MnRuF6 (space group R-3) was studied in r2SCAN+U, where its cell volume per atom equals 13.2 A^3/atom.

TlGaF4 (space group I4/mcm) was studied in r2SCAN+rVV10, where its cell volume per atom equals 14.4 A^3/atom.

Y2Mn5Co12 (space group R-3m) was studied in r²SCAN, where its cell volume per atom equals 13.5 A^3/atom.

Lu2OSe2 (space group P21/c) was studied in r2SCAN+rVV10, where its cell volume per atom equals 19.7 A^3/atom.

Within r²SCAN, CuSnF7 (space group I4mm) is found to have a cell volume per atom of 12.8 A^3/atom.

Within r²SCAN, CaCu2 (space group Imma) is found to have a cell volume per atom of 18.2 A^3/atom.

Within r2SCAN+rVV10, Tl2HgGeO4 (space group I-42m) is found to have a cell volume per atom of 16.8 A^3/atom.

TaRe3 (space group Pm-3m) (no spin) was studied in r²SCAN, where its cell volume per atom equals 15.5 A^3/atom.

Li2CuAuTe2 (space group P-4m2) was studied in r²SCAN, where its cell volume per atom equals 22.0 A^3/atom.

Within r²SCAN, CsBa2CaF7 (space group P4/mbm) is found to have a cell volume per atom of 18.3 A^3/atom.

Within r²SCAN, Ag6GeO4I2 (space group R3) is found to have a cell volume per atom of 20.1 A^3/atom.

In the lab, CsI (Pm-3m) shows a volume of 47.62 Å³/atom (diffraction). cesium iodide (space group I4/mmm) was studied in GGA-PBE, where its cell volume per atom equals 93.8 A^3/atom.

Within r2SCAN+rVV10, BaBeC3 (space group P4/nmm) is found to have a cell volume per atom of 19.6 A^3/atom.

YbIrB4 (space group Cmmm) was studied in r²SCAN, where its cell volume per atom equals 10.0 A^3/atom.

Ba3ZnTa2O9 (space group P-3m1) was studied in HSE, where its cell volume per atom equals 13.7 A^3/atom.

BiMnO4 (space group I41/amd) was studied in r²SCAN, where its cell volume per atom equals 14.0 A^3/atom.

FrFeSn2O6 (space group P-31m) was studied in r2SCAN+U, where its cell volume per atom equals 18.8 A^3/atom.

Within r²SCAN, BaV2H6 (space group P6/mmm) is found to have a cell volume per atom of 10.9 A^3/atom.

silver hexafluoroarsenate (space group R-3) was studied in r2SCAN+U, where its cell volume per atom equals 14.0 A^3/atom.

LuGaO2 (space group P63/mmc) was studied in r²SCAN, where its cell volume per atom equals 14.8 A^3/atom.

Experiment gives BaH2 (Pnma) a volume of 18.54 Å³/atom (diffraction). Within r²SCAN, barium hydride (space group P4/nmm) is found to have a cell volume per atom of 18.8 A^3/atom.

Measurements on Sr2CoO3Cl (P4/nmm) find a volume of 15.22 Å³/atom (diffraction). Within r2SCAN+U, Sr2CoO3Cl (space group P2/c) is found to have a cell volume per atom of 15.7 A^3/atom.

K2Be5H12 (space group C2) was studied in r²SCAN, where its cell volume per atom equals 10.6 A^3/atom.

MgTi2Cu2P4 (space group P-3m1) was studied in r²SCAN, where its cell volume per atom equals 15.6 A^3/atom.

CuNi(SeO3)2 (space group P21/c) was studied in r2SCAN+U, where its cell volume per atom equals 11.2 A^3/atom.

Within r2SCAN+U, RbKV2F6 (space group P63/mmc) is found to have a cell volume per atom of 15.1 A^3/atom.

Within HSE, LiMnFeO3 (space group C2221) is found to have a cell volume per atom of 11.7 A^3/atom.

Experimentally, CaAuSb (P63/mmc) has a volume of 23.85 Å³/atom (diffraction). Within r²SCAN, CaAuSb (space group P63/mmc) is found to have a cell volume per atom of 25.7 A^3/atom.

Ba5Mn2O7 (space group P-1) was studied in r2SCAN+U, where its cell volume per atom equals 18.5 A^3/atom.

NiWTe (space group P21/m) was studied in GGA-PBE, where its cell volume per atom equals 20.1 A^3/atom.

BaMgMo2O8 (space group P-3m1) was studied in HSE, where its cell volume per atom equals 16.9 A^3/atom.

VMn2Sb3 (space group P63/mcm) was studied in r²SCAN, where its cell volume per atom equals 21.8 A^3/atom.